Calculated properties

compound & symmetry & case & method & remark & result & experiment \\
\hline
ClF & P2$_1$/c, #14 & - & rVV10 & - & cell volume per atom 18.4 Å3/atom & - \\
PdSnSeS2 & C2/m & - & HSE06 & - & calculated smallest direct gap 2.255 eV & - \\
orthorhombic Sb$_2$Se$_3$ & - & biaxially strained by -1% in the (010) plane & HSE06+D3 & without LO-TO splitting & highest Γ-point phonon frequency 240 1/cm & Sb2Se3 (Pnma): highest zone-centre phonon = 213 cm⁻¹ (at 300 K, by Raman spectroscopy, on a single crystal) \\
AuAg$_2$RbS$_2$ & C2/m, #12 & - & r2SCAN+rVV10 & - & average electron effective mass 0.40 m0 & - \\
HfBi$_2$SrO$_6$ & R3, #146 & pressurized to 3 GPa & SevenNet-l3i5 (machine-learned potential) & - & cell volume per atom 15.6 Å3/atom & - \\
Al$_4$N$_3$P & I$\bar{4}$2m, #121 & - & HLE17 & - & calculated E$_g$ 1.80 eV & - \\
ordered Ge$_{0.25}$Si$_{0.75}$ & Pmma, #51 & -1% [100] uniaxial strain & r²SCAN & - & strain energy 1.127 meV/atom; axial stress under uniaxial loading (tensile positive) -1.707 GPa & - \\
Ni$_4$Nb$_4$SiGe$_3$ & I4mm, #107 & +1.5% [110] uniaxial strain & SevenNet-0 (machine-learned potential) & - & min. optical phonon freq. at Γ (imag. as negative) 53.57 1/cm & - \\
In$_2$TlKF$_4$ & Pm, #6 & - & MS0 & doubtful: the cell and its end members may not have kept one structure & energy of mixing ΔE$_{mix}$ (reference states: KTl$_3$F$_4$ and KIn$_3$F$_4$, both in space group Pm) -14.65 meV/atom & - \\
Bi$_2$HfBa & R$\bar{3}$m, #166 & biaxially strained by +2% in the (0001) plane & r²SCAN & - & min. optical phonon freq. at Γ (imag. as negative) 69.00 1/cm & - \\
Hf$_2$Cl$_4$I$_3$Br & P1, #1 & - & r2SCAN+D3(BJ) & - & maximum zone-centre vibrational frequency of the computational cell 297.8 1/cm; energy of mixing ΔE$_{mix}$ (reference states: HfCl$_2$Br$_2$ and HfCl$_2$I$_2$, both in space group P2/c) 1.854 meV/atom & - \\
Zn$_4$Zr$_4$CdMg$_3$ & I4mm, #107 & - & AM05 & doubtful: it includes the strain energy of another functional's geometry & energy of mixing ΔE$_{mix}$ (reference states: MgZrZn and CdZrZn, both in space group P4/nmm) -16.08 meV/atom & - \\
SnBi2Se2Te2 & R3m & -1.6% biaxial strain in the (0001) plane & rVV10 & - & unit cell dimension a 4.313 Å; lattice parameter c 41.94 Å; D$_{calc}$ 7.003 g cm⁻³; mean nearest-neighbor separation 2.995 Å; shortest Bi nearest-neighbour distance 2.915 Å; distance from Bi to its farthest first-shell neighbor 3.250 Å & - \\
Ni$_3$Ru$_3$WMo$_2$Nb$_3$ & P$\bar{1}$, #2 & - & PBEsol & - & longitudinal wave velocity of the polycrystalline aggregate 5.946 km/s; transverse elastic wave velocity in the polycrystal 3.000 km/s; elastic Debye temperature θ$_D$ 415.0 K & - \\
Sn$_3$Ti$_2$S$_{10}$ & P$\bar{3}$m1, #164 & - & LDA & - & E$_f$ -1.01 eV atom⁻¹ & - \\
Mg2Ga & P-62m & - & r²SCAN & - & E$_f$ -0.16 eV atom⁻¹ & Mg2Ga (P-62c): formation enthalpy = -27.2 kJ/mol (derived from measured fusion and liquid mixing enthalpies, fusion and mixing calorimetry) \\